MACE-MPA-0 (machine-learned potential) predicts that cubic LiZnN [F-43m, No. 216] has an E$_{form}$ of -0.31 eV atom⁻¹. As measured, it has a formation enthalpy of -137 kJ/mol (powder, high-temperature oxide melt drop solution calorimetry). revTPSS predicts that ScGaN2 [P3m1] has an E$_{form}$ of -0.99 eV atom⁻¹. DFT-PBE gives hexagonal WN [P6$_3$/mmc, No. 194] an E$_{form}$ of 0.17 eV atom⁻¹. In experiments on WN (δ, WC-type, P-6m2), the formation enthalpy is -24.5 kJ/mol (298 K). DFT-PBEsol predicts that orthorhombic NbWAl$_6$ [Cmmm, No. 65] has an E$_{form}$ of -0.27 eV atom⁻¹. DFT-r2SCAN gives B2 IrAl [Pm-3m, No. 221] an E$_{form}$ of -1.04 eV atom⁻¹. Experimentally, it has a formation enthalpy of -185.5 kJ/mol, or -0.9613 eV/atom (powder, direct synthesis calorimetry). DFT-PBEsol gives Mg2PI [R-3m] an E$_{form}$ of -0.84 eV atom⁻¹. DFT-PBEsol predicts that monoclinic Ga$_2$AlP$_2$N [Cm, No. 8] has an E$_{form}$ of -0.46 eV atom⁻¹. DFT-r2SCAN predicts that antiperovskite Sc3InN [Pm-3m] has an E$_{form}$ of -1.29 eV atom⁻¹. vdW-DF-C09 predicts that alpha-ThSi2-type CaSi$_2$ has an E$_{form}$ of -0.47 eV atom⁻¹. Experiment gives CaSi2 (6-layer polytype, R-3m) a formation enthalpy of -113.4 kJ/mol (powder, 298 K, Knudsen effusion mass spectrometry and microbalance). DFT-PBEsol gives LaAl6 [Pm-3m] an E$_{form}$ of 0.61 eV atom⁻¹. vdW-DF-cx gives HfTiNbN3 [I4mm] (remark: doubtful: it includes the strain energy of another functional's geometry) an E$_{form}$ of -1.91 eV atom⁻¹. DFT-r2SCAN gives NbRu2Al [Fm-3m] an E$_{form}$ of -0.72 eV atom⁻¹.